First-principles data

According to r2SCAN+U, orthorhombic RbNpNbO6 (Imma, No. 74) has a volume of 17 Å3/atom.

At the r2SCAN+U level, monoclinic NaPb2NpBr8 (P2/m, No. 10) shows a V_zz(Na) of 0.142 ×10²¹ V/m², an electric field gradient asymmetry η at the sodium nucleus of 0.98, an absolute value of the nuclear quadrupole coupling constant of sodium of 0.358 MHz, a highest nuclear quadrupole resonance frequency of sodium of 0.205 MHz, a V_zz(Pb) of -6.08 ×10²¹ V/m² and an electric field gradient asymmetry η at the lead nucleus of 0.92.

According to HSE06, cubic MgNbOsGa (F-43m, No. 216) has a computed VBM–CBM gap of 0.9 eV.

At the r2SCAN level, monoclinic CsRb2K2ReO6 (C2/m, No. 12) shows an average electron effective mass of 1.40 m_0.

According to r2SCAN+U, rhombohedral Li2Ni3SbO8 (R-3, No. 148) has an energy above the ground-state hull of 7 meV/atom, a ρ_calc of 5.12 g/cm³ and a formation energy with SOC of -1.481 eV/atom.

According to r2SCAN, tetragonal Sr5Mg3 (P4/mmm, No. 123) has a real part of the dielectric function at 633 nm of -6.0 and an optical dielectric constant (imaginary part, 633 nm) of 4.5.

According to r2SCAN, monoclinic Sc2NiGa3 (Cm, No. 8) has a Ga 4p electron count per atom (filled states) of 2.5 and a mean energy of the filled gallium 4p states measured from the Fermi level of -3.09 eV.

According to r2SCAN, tetragonal Fe2NbIn (P4/mmm, No. 123) has a Nb 4d electron count per atom (filled states) of 4.4, a mean energy of the filled niobium 4d states measured from the Fermi level of -2.32 eV, a Fe 3d electron count per atom (filled states) of 6.7, a mean energy of the filled iron 3d states measured from the Fermi level of -2.46 eV, an In 5s electron count per atom (filled states) of 1.1 and a mean energy of the filled indium 5s states measured from the Fermi level of -6.69 eV.

At the r2SCAN level, rhombohedral Mg4PdAg2 (R-3m, No. 166) shows a perceptual lightness L* of 90, a CIE 1976 a* coordinate of 3, a CIE b* of 11 and a CIELAB chroma of 12.

According to r2SCAN, Mn2Cu4InSn (R-3m) has a magnetization M of 1.0 μB per atom.

According to r2SCAN+rVV10, Rb2Sn2BiP (P3m1) has a V_zz(Bi) of -12.1 ×10²¹ V/m², an electric field gradient asymmetry η at the bismuth nucleus of 0.00, an absolute value of the nuclear quadrupole coupling constant of bismuth of 124 MHz, a highest nuclear quadrupole resonance frequency of bismuth of 20.6 MHz, a V_zz(P) of -6.23 ×10²¹ V/m² and an electric field gradient asymmetry η at the phosphorus nucleus of 0.00.

According to r2SCAN shifted to the HSE06 gap, rhombohedral K2Ca(SO4)2 (R-3m, No. 166) has an absorption threshold for vertical transitions at α = 1 μm⁻¹ of 8.23 eV, a computed excess of the optical onset over the energy gap of 0.30 eV, an absorption threshold for vertical transitions at α = 10 μm⁻¹ of 8.71 eV, a 589 nm absorption coefficient due to k-conserving transitions of 0.00 per μm and an ideal solar cell efficiency for a 0.5 μm thick absorber with direct absorption only of 0.0 %.

At the r2SCAN level, tetragonal Sc4Ir3Zn (I4/mmm, No. 139) shows a mean net atomic charge of Sc from Bader analysis of 1.60 e, a mean net atomic charge of Ir from Bader analysis of -1.92 e and a mean net atomic charge of Zn from Bader analysis of -0.64 e.

At the r2SCAN level, Ir2Zn3Sn2 (P63/mmc) shows a ΔE_f of -0.3 eV/atom.

According to r2SCAN shifted to the HSE06 gap, NaAlP2S6 (Fdd2) has a static index of refraction (electronic only) of 2.16, a clamped-ion dielectric permittivity ε(∞) of 4.66, an index of refraction at 589 nm of 2.24, a long-wavelength Δn of 0.188, a birefringence (λ = 589 nm) of 0.217 and an Abbe value of 20.

According to r2SCAN+U+rVV10, Rb2MnCl4 (I4/mmm) has an absolute value of the nuclear quadrupole coupling constant of manganese of 10.0 MHz and a highest nuclear quadrupole resonance frequency of manganese of 3.01 MHz.

At the r2SCAN+U level, monoclinic Cu3(CO3)2(OH)2 (P2_1/c, No. 14) shows a volume of 10 Å3/atom. In the lab, it shows a volume of 10.11 Å³/atom (diffraction).

At the r2SCAN level, hexagonal YPdGa (P-62m, No. 189) shows a reflectance dip wavelength of 410 nm and a reflectivity at the dip of 42 %.

At the r2SCAN+rVV10 level, monoclinic C10H14F3NO3S (P2_1, No. 4) shows a mean C Bader volume of 8.1 Å³, a mean H Bader volume of 6.3 Å³, a mean O Bader volume of 16.5 Å³, a mean N Bader volume of 12.6 Å³, a mean S Bader volume of 14.2 Å³ and a mean F Bader volume of 15.9 Å³.

According to r2SCAN, monoclinic Sc2RhGe (P2_1/m, No. 11) has an ε_2^inter(0.5 eV) of 26, an ε_2^inter(0.75 eV) of 25, an ε_2^inter(1 eV) of 27, an ε_2^inter(1.25 eV) of 29, an ε_2^inter(1.5 eV) of 25 and an ε_2^inter(2 eV) of 18.

According to HSE06, monoclinic CaAg2PdF6 (C2/m, No. 12) has a computed VBM–CBM gap of 3.4 eV.

According to r2SCAN, monoclinic Sc4Si2C (C2/m, No. 12) has a Sc 3d partial density of states at the Fermi level per eV per Sc atom of 0.57, a Si 3p partial density of states at the Fermi level per eV per Si atom of 0.15 and a C 2p partial density of states at the Fermi level per eV per C atom of 0.097.

At the r2SCAN level, orthorhombic LaMoFe11 (Imm2, No. 44) shows a mean La Bader volume of 19.6 Å³, a mean Mo Bader volume of 15.9 Å³ and a mean Fe Bader volume of 13.2 Å³.

According to r2SCAN+rVV10, tetragonal LaRhSb (I4_1md, No. 109) has a La 5d partial density of states at the Fermi level per eV per La atom of 0.35, a La 4f partial density of states at the Fermi level per eV per La atom of 0.079, a Rh 4d partial density of states at the Fermi level per eV per Rh atom of 0.53, a Sb 5s partial density of states at the Fermi level per eV per Sb atom of 0.020 and a Sb 5p partial density of states at the Fermi level per eV per Sb atom of 0.41.

At the r2SCAN level, tetragonal Pt2AuAl2 (P4/mbm, No. 127) shows a density of states at the Fermi energy including spin-orbit interaction of 0.19 per eV per atom.

At the r2SCAN level, Cu3O4 (Ibam) shows a Cu 3d partial density of states at the Fermi level per eV per Cu atom of 0.36 and an O 2p partial density of states at the Fermi level per eV per O atom of 0.25.

At the r2SCAN level, orthorhombic AgGa (Pnma, No. 62) shows an elastic modulus c11 of 127 GPa, an elastic modulus c12 of 72.8 GPa, an elastic modulus c13 of 58.2 GPa, an elastic modulus c22 of 102 GPa, an elastic modulus c23 of 67.3 GPa and an elastic modulus c33 of 148 GPa.

According to r2SCAN, orthorhombic Hf3Mn2Ru (Cmmm, No. 65) has a product of resistivity and electron mean free path along the least favourable axis of 25.9 ×10⁻¹⁶ Ω m² and a degree of transport spin polarisation of -20 %.

At the r2SCAN+rVV10 level, rhombohedral BaZrBi2 (R-3m, No. 166) shows an elastic modulus c11 of 80.1 GPa, an elastic modulus c12 of 25.0 GPa, an elastic modulus c13 of 39.5 GPa, an elastic modulus c33 of 83.4 GPa, an elastic modulus c44 of 42.5 GPa and an elastic modulus c14 of 20.3 GPa.

According to r2SCAN+rVV10 shifted to the HSE06 gap, monoclinic AlH2P3O10·2H2O (P2/c, No. 13) has an absorption threshold for vertical transitions at α = 1 μm⁻¹ of 8.29 eV, a computed excess of the optical onset over the energy gap of 0.51 eV, an absorption threshold for vertical transitions at α = 10 μm⁻¹ of 9.68 eV, a 589 nm absorption coefficient due to k-conserving transitions of 0.00 per μm and an ideal solar cell efficiency for a 0.5 μm thick absorber with direct absorption only of 0.0 %.

At the r2SCAN level, monoclinic Ca2ScHfP4 (P2/m, No. 10) shows a V_zz(Sc) of 0.38 ×10²¹ V/m², an electric field gradient asymmetry η at the scandium nucleus of 0.95, an absolute value of the nuclear quadrupole coupling constant of scandium of 2.00 MHz, a highest nuclear quadrupole resonance frequency of scandium of 0.388 MHz, a V_zz(Hf) of -3.08 ×10²¹ V/m² and an electric field gradient asymmetry η at the hafnium nucleus of 0.73.

At the r2SCAN level, cubic VCoSb (F-43m, No. 216) shows a size of the spin moment per vanadium atom with spin-orbit interaction included of 1.56 μ_B, a size of the spin moment per cobalt atom with spin-orbit interaction included of 0.73 μ_B and a net spin magnetic moment including spin–orbit interaction of 1.00 μB per formula unit.